Computed values

rVV10 run on Pu2Ni in P-62m (remark: not the ground state) finished: magnetic moment = 3.7 Bohr magnetons per atom
r²SCAN50 run on C18H10Cl2O2S2 in P-1, under 2 GPa pressure finished: theoretical minimum direct energy gap = 4.256 eV [measured: C18H10Cl2O2S2 (P-1) at ambient pressure: optical gap = 2.08 eV (295 K, optical spectroscopy)]
DFT-HSE06 run on M-Nb2O5 in I4/mmm finished: electron effective mass m* = 0.51 m₀ [measured: Nb2O5 (phase not stated): electron mass = 3 m_e (density-of-states)]
DFT-PBEsol run on AgCu2S2O10 in C2/m, at 7.5 GPa (remark: doubtful: a label or description may not fit the structure that was computed) finished: volume = 11 Å^3/atom
DFT-r2SCAN run on TaCo2 in Fd-3m (remark: doubtful) finished: lowest zone-center optical phonon frequency (negative if imaginary) = 123.5 cm-1
LAK run on K2TiBr6 (potassium hexabromotitanate) in I4/m finished: volume = 31 Å^3/atom
DFT-HSE06 run on La2NiSe4 in Fmmm finished: maximum spin magnetic moment on a single atom = 1.311 Bohr magnetons
TM run on Ni2PtCo in I-4m2 finished: magnetic moment = 0.9 Bohr magnetons per atom